Q: What does HSE06+D3 give for C22F14 (space group C2/m) (at 8 GPa)?
A: The calculated E_g is 2.90 eV.
Measurements on C22F14 (P21/c) find a band gap of 2.5 eV (film, 10 nm).

Task: estimate the r²SCAN result for CuV3Ti2 (space group #166).
Answer: incompressibility 162 GPa

Task: estimate the WC result for InCu2TlCl6 (space group #148) (remark: doubtful).
Answer: harmonic average of the effective mass of holes over crystal directions 4.657 m₀

Task: estimate the SevenNet-l3i5 (machine-learned potential) result for AlCdPTe (space group #160).
Answer: formation energy per atom -0.40 eV atom⁻¹

Task: estimate the HSE06+D3 result for β-PbO (uniaxially strained by +1.6% along [001], zero transverse strain).
Answer: calculated E_g 3.06 eV
In experiments on unstrained PbO (β-PbO massicot, orthorhombic, Pbcm), the band gap is 2.7 eV.

Task: estimate the GGA-PBEsol result for ordered In0.75Al0.25Sn (space group #65).
Answer: average volume per atom 25.1 Å³/atom

Task: estimate the r²SCAN result for ordered BaAl1.5Ga0.5O4 (space group #143).
Answer: average volume per atom 15.1 Å³/atom

Task: estimate the r2SCAN+rVV10 result for PtCoBr6 (space group #12) (spins antiparallel between neighbouring (110) planes) (remark: doubtful).
Answer: calculated E_g 1.21 eV

Task: estimate the r²SCAN result for LiMnSb (space group P4/nmm) (remark: not the ground state; doubtful).
Answer: formation energy per atom -0.41 eV atom⁻¹

Q: What does HSE give for AlAgS2 (space group #33) (+1.5% uniaxial strain parallel to [001])?
A: The electron band mass is 0.24 m₀.

Q: What does PET-OMat-S (machine-learned potential) give for CrNb2Ta3C6 (space group #156) (remark: without LO-TO splitting)?
A: The highest-frequency Γ mode without LO–TO splitting is 648 cm⁻¹.

Q: What does rMS-RPBEl give for Ir6WNb (space group #164) (remark: doubtful: it includes the strain energy of another functional's geometry)?
A: The formation energy per atom is -0.52 eV atom⁻¹.